Ni3Fe(100) (No. 139) (7.0 Å slab) was studied in PW91, where its net magnetization equals 1.23 Bohr magnetons per atom.

Within PBE, FeNiSi (No. 63) (remark: not the ground state) is found to have a net magnetization of 0.61 Bohr magnetons per atom.

Within PBEsol, PdNi(001) (No. 12) (8.6 Å slab) is found to have a net magnetization of 0.53 Bohr magnetons per atom.

CoAu (P4/mmm) was studied in TPSS, where its net magnetization equals 0.93 Bohr magnetons per atom.

Experiment gives NiFe (alloy, Fm-3m) a saturation moment per atom of 1.64 μB (magnetic induction). L10 NiFe (No. 123) was studied in PBEsol, where its net magnetization equals 1.60 Bohr magnetons per atom.

Within r²SCAN, Fe2As(001) (No. 129) (17.3 Å slab) is found to have a net magnetization of 1.65 Bohr magnetons per atom.

MnNiTe2(11-20) (No. 166) (7.6 Å slab) was studied in AM05 (remark: doubtful), where its net magnetization equals 0.85 Bohr magnetons per atom.

Within PW91, IrCo2Ni(110) (No. 47) (4.2 Å slab) (remark: not the ground state) is found to have a net magnetization of 1.28 Bohr magnetons per atom.

A thin film exposing the (111) face of CeSn3 (ca. 8 Å thick, outermost cerium exchanged for lanthanum) was studied in PBE, where its net magnetization equals 0.08 Bohr magnetons per atom.

Within PBE, Nb6Fe7 (No. 166) is found to have a net magnetization of 0.65 Bohr magnetons per atom.

Within PBE, Ca2Mn3O8 (No. 12) is found to have a net magnetization of 0.69 Bohr magnetons per atom.

Within HSE06, Na4Ni2AlGaF14 (No. 12) (remark: not the ground state) is found to have a net magnetization of 0.18 Bohr magnetons per atom.